Calculated properties

Task: estimate the r2SCAN meta-GGA result for AlP [P4_2/mnm, #136] (remark: without LO-TO splitting).
Answer: highest zone-center phonon 468 cm-1

Task: estimate the r2SCAN meta-GGA result for Y2CoRu3P4 [C222, #21] (-1% (001) biaxial strain) (remark: without LO-TO splitting).
Answer: highest zone-center phonon 432 cm-1

Task: estimate the r2SCAN meta-GGA result for SiO2 [P6_322, #182] (+3.38% shear, axes [11-20] and [1-100]) (remark: without LO-TO splitting).
Answer: highest zone-center phonon 1246 cm-1
Experimentally, unstrained SiO2 (rutile (stishovite), P42/mnm) has a highest zone-centre phonon of 967 cm⁻¹ (Raman scattering).

Q: What does GGA-PBEsol give for Cd4SSe2Te [R3m, #160] (remark: without LO-TO splitting)?
A: The highest zone-center phonon is 271 cm-1.

Task: estimate the GGA-PBEsol result for rock-salt InSe (uniaxial [001] strain of +1%) (remark: without LO-TO splitting).
Answer: highest zone-center phonon 105 cm-1
Experiment gives unstrained InSe (gamma (layered), R3m) a highest zone-centre phonon of 227 cm⁻¹ (Raman).

Task: estimate the r2SCAN meta-GGA result for Mg2ZnCdSe4 [Cm] (+1% biaxial strain in the (010) plane) (remark: without LO-TO splitting).
Answer: highest zone-center phonon 293 cm-1

Task: estimate the GGA-PBEsol result for L10 VIr (+1% (100) biaxial strain) (remark: without LO-TO splitting).
Answer: highest zone-center phonon 236 cm-1

Q: What does PET-MAD-S 1.6 (machine-learned potential) give for SrSnF6 [R-3, #148] (remark: without LO-TO splitting)?
A: The highest zone-center phonon is 581 cm-1.

Task: estimate the r2SCAN meta-GGA result for KYS2 [R-3m, #166] (+2% (11-20) biaxial strain) (remark: without LO-TO splitting).
Answer: highest zone-center phonon 268 cm-1

Task: estimate the r2SCAN meta-GGA result for Sn2Se [P6_3/mmc, #194] (remark: without LO-TO splitting).
Answer: highest zone-center phonon 139 cm-1

Task: estimate the HSE06 hybrid DFT result for Hf2NbV5S12 [P1, #1] (+2.4% (001) biaxial strain) (remark: without LO-TO splitting).
Answer: highest zone-center phonon 428 cm-1

Q: What does HSE06 hybrid DFT give for MgAl2TiO6 [R3, #146] (uniaxial [0001] strain of -3.6%) (remark: without LO-TO splitting)?
A: The highest zone-center phonon is 752 cm-1.